Calculated properties

When Ga3SbN4 in Amm2 is calculated with MACE-MPA-0 (machine-learned potential), the atomic volume is 13.7 Å3/atom.
When ferroelectric orthorhombic zirconia is calculated with DFT-PBEsol, the atomic volume is 11.2 Å3/atom. Measurements on ZrO2 (Pca21) find a volume of 11.28 Å³/atom (diffraction).
We ran PET-OMat-S (machine-learned potential) on ZnP2O6 in Cc (+1% uniaxial strain along [010]) and found that its atomic volume is 14.2 Å3/atom. Measurements on unstrained ZnP2O6 (Cc) find a volume of 13.17 Å³/atom (293 K, diffraction).
We ran DFT (r2SCAN) on In2NSb in P3m1 and found that its atomic volume is 23.2 Å3/atom.
When rutile germanium dioxide (-1.5% uniaxial strain along [001]) is calculated with rigid-ion Morse (force field), the atomic volume is 9.3 Å3/atom. In the lab, unstrained GeO2 (P42/mnm) shows a volume of 9.26 Å³/atom (diffraction).
We ran PET-OMat-S (machine-learned potential) on In2AlP2As in P3m1 (at 6 GPa) and found that its atomic volume is 23.4 Å3/atom.
When GaAlN2 in P3m1 (-2% biaxial strain in the (0001) plane) is calculated with SevenNet-0 (machine-learned potential), the atomic volume is 10.9 Å3/atom.
We ran DFT-PBEsol on GaAlNAs in P3m1 (+1% biaxial strain in the (0001) plane) and found that its atomic volume is 16.7 Å3/atom.
We ran PET-OMat-S (machine-learned potential) on InGaAlSb3 in P3m1 (+2.25% uniaxial strain along [1-100]) and found that its atomic volume is 32.6 Å3/atom.
When Na3Sb in Pmm2 is calculated with DFT (LDA), the atomic volume is 26.5 Å3/atom. Experimentally, Na3Sb (P63/mmc) has a volume of 29.48 Å³/atom (diffraction).
When SnSb2Se2Te2 in R-3m is calculated with DFT-PBEsol, the atomic volume is 27.7 Å3/atom.
We ran CHGNet 0.3.0 (machine-learned potential) on Na2MnO3 in C2/m (remark: not the ground state) and found that its atomic volume is 10.9 Å3/atom.
When ZrTi2N3 in P-3m1 (P-3m1 order with 33% unlike pairs) is calculated with DFT-PBEsol, the atomic volume is 10.1 Å3/atom.
We ran r²SCAN+D3(BJ) on Sb4S3Te3 in P2/m and found that its atomic volume is 28.5 Å3/atom.
We ran rev-vdW-DF2 on WZr2SnTe8 in Pm (at 4 GPa) and found that its atomic volume is 27.3 Å3/atom.
We ran PET-OMAD-S (machine-learned potential) on Ag3In3SnSb in Pm (+1.2% biaxial strain in the (010) plane) and found that its atomic volume is 22.9 Å3/atom.
We ran GFN1-xTB (tight binding) on Ga3AlO6 in Cm (+2% uniaxial strain along [010]) and found that its atomic volume is 11.2 Å3/atom.
We ran DFT-PBEsol on BaPb in Cmcm (-0.8% biaxial strain in the (001) plane) and found that its atomic volume is 39.9 Å3/atom.
We ran PET-OMat-S (machine-learned potential) on aluminum and found that its atomic volume is 16.4 Å3/atom. When it is measured, the volume is 16.60 Å³/atom (diffraction).
When γ-lithium aluminate is calculated with RPBE, the atomic volume is 11.1 Å3/atom. In experiments on it, the volume is 10.43 Å³/atom (345 K, diffraction).
When CaMgOS in R3m (at 5 GPa) is calculated with DFT-PBEsol, the atomic volume is 14.7 Å3/atom.
When MgCdSn2O6 in R3 is calculated with MACE-MPA-0 (machine-learned potential), the atomic volume is 12.5 Å3/atom.
When Pt2Ni2GeSi3 in Pm is calculated with PET-OMat-S (machine-learned potential), the atomic volume is 14.2 Å3/atom.
We ran DFT-PBEsol on Ti4Si3Ge in P2/m (at 10 GPa) and found that its atomic volume is 13.6 Å3/atom.
When Fe3RuPtNi in P4mm is calculated with DFT-PBEsol (remark: not the ground state), the atomic volume is 12.3 Å3/atom.
When Cd6S3Se2Te in P3m1 (-0.75% biaxial strain in the (0001) plane) is calculated with SevenNet-l3i5 (machine-learned potential), the atomic volume is 28.8 Å3/atom.
When HfZr3Au6In6 in I-42m (-1.6% biaxial strain in the (001) plane) is calculated with DFT-PBE, the atomic volume is 20.2 Å3/atom.
We ran SevenNet-l3i5 (machine-learned potential) on CdFeO2 in P4/mmm and found that its atomic volume is 12.4 Å3/atom.
When CdHgTe2 in P-4m2 is calculated with PET-OMAD-S (machine-learned potential), the atomic volume is 34.4 Å3/atom.
We ran DFT-PBEsol on AgBiF4 in Cmmm and found that its atomic volume is 17.9 Å3/atom.
When W2CoB2 in Immm (-0.5% uniaxial strain along [100]) is calculated with PET-OMAD-S (machine-learned potential), the atomic volume is 10.1 Å3/atom. Experimentally, unstrained W2CoB2 (Immm) has a volume of 10.26 Å³/atom (diffraction).
When Sn2CSe6 in C222 (at 4.5 GPa) is calculated with DFT-PBE, the atomic volume is 30.1 Å3/atom.